Simulation summary

compound  symmetry  case  method  remark  result  experiment
Al2SiSe  I-42d, No. 122  -  DD-RSH-CAM  -  calculated band gap 1.78 eV  -
TaPd2Al  P4/mmm, No. 123  (001)-plane biaxial strain: -1%  HISS+SOC  without LO-TO splitting  highest-frequency Γ mode without LO–TO splitting 299 1/cm  -
Ba2NiZnAs2  P-6m2, No. 187  -  DFT (PBEsol)  -  ΔHf -0.75 eV per atom  -
In3Ga2N5  Imm2  -  PET-MAD-S 1.6 (machine-learned potential)  without LO-TO splitting  highest-frequency Γ mode without LO–TO splitting 661 1/cm  -
MnAl2Te4  I-42m, No. 121  [001], [110] shear strain component = +2.25%  r²SCAN+rVV10  -  calculated band gap 1.31 eV  -
ZnTe  P6422, No. 181  (11-20)-plane biaxial strain: -1.2%  BEEF-vdW  without LO-TO splitting  highest-frequency Γ mode without LO–TO splitting 179 1/cm  unstrained ZnTe (zinc blende, F-43m): highest zone-centre phonon 177 cm⁻¹ (single crystal, 300 K, off-resonance Raman)
ordered Si0.5Ge0.5  P-3m1, No. 164  -  RPA@r²SCAN  -  ΔHf 0.02 eV per atom  -
SbPSSe2  Cm, No. 8  -  r²SCAN+D3(BJ)  -  ΔHf -0.12 eV per atom  -
Sc3As2  R-3m, No. 166  -  DFT (r2SCAN)  -  cell volume per atom 22.8 A^3/atom  Sc3As2 (Pnma): volume 20.49 Å³/atom (diffraction)
HfGaZn  Imma, No. 74  -  DFT (r2SCAN)  -  bulk resistivity at room temperature 23.2 micro-ohm cm  -
BeZn5S3Te3  P3m1, No. 156  -  PET-OMAD-S (machine-learned potential)  -  ΔHf -0.55 eV per atom  -
GaAl2BP4  Pm, No. 6  -  r²SCAN+SOC  -  ΔHf -0.48 eV per atom  -
α-Sr2VO4  -  (100)-plane biaxial strain: +2.4%  DFT (r2SCAN)  -  magnetic moment 0.14 μB/atom  -
Na2AcYS4  P2/m, No. 10  P = 6 GPa  hybrid DFT (HSE06)  -  cell volume per atom 22.4 A^3/atom  -
AgPbBr3  Pm, No. 6  -  r²SCAN+rVV10  -  cell volume per atom 35.0 A^3/atom  -
Zr2TiTe6  P-3m1, No. 164  -  r²SCAN+D3(BJ)  -  cell volume per atom 29.4 A^3/atom  -
zircon-type LuVO4  I41/amd, No. 141  -  HSE06+BSE  doubtful  EB of the lowest-lying direct exciton 1.256 eV; first bright exciton energy EX 3.811 eV; refractive index at 589 nm including excitonic effects 2.164  -
NaMgSbO4  I-4, No. 82  P = 20 GPa  DFT (r2SCAN)  -  lowest zone-centre optic mode frequency (negative when imaginary) 166.8 1/cm  -
SrPtZnAl2  I4mm, No. 107  -  PET-OMat-S (machine-learned potential)  -  elastic constant C44 37.13 GPa; ν_VRH 0.323; longitudinal wave velocity of the polycrystalline aggregate 3.935 km/s; polycrystalline shear wave velocity 2.012 km/s; ΘD (elastic) 244.5 K  -
α-MgSO4  -  P = 5 GPa  hybrid DFT (HSE06)  -  calculated band gap 8.14 eV  -
Cd3SeS2  Cmc21, No. 36  -  DFT (LDA)  doubtful: it includes the strain energy of another functional's geometry  excess enthalpy over a mechanical mixture of P63mc CdS and P63mc CdSe 1.625 meV per atom  -
IrRu3  Pm-3m, No. 221  -  DFT (PBEsol)  -  electron-phonon mass enhancement parameter λ 0.583; mean free path of electrons at 300 K 6.417 nm  -
RbCdF2Cl  P4mm, No. 99  -  PET-MAD-S 1.6 (machine-learned potential)  -  cell volume per atom 22.4 A^3/atom  -
YTiCu2  P4/mmm  on the lattice of YTiRu2  PBEsol+SOC  -  magnetic moment 0.17 μB/atom  -